First-principles data

Fe₂ZnGa (space group P4/mmm), neutral V_Zn defect, 32-atom simulation cell, with respect to the elemental phases
functional: r²SCAN
defect formation energy: 1.2 eV

CaZn2Sb2 (space group P-3m1)
functional: PBEsol
calculated band gap: 0.0 eV
observed: band gap = 0.26 eV (polycrystal, thermal gap from the Seebeck maximum)

Pd5Ni (space group R32), (10-10) surface, 5.4 Å film
functional: MACE-MPA-0 (machine-learned potential)
surface energy: 1.6 J/m²

TiPdSi (space group P-62m), (10-10) surface, 9.2 Å film
functional: PET-MAD-S 1.6 (machine-learned potential)
surface energy: 2.2 J/m²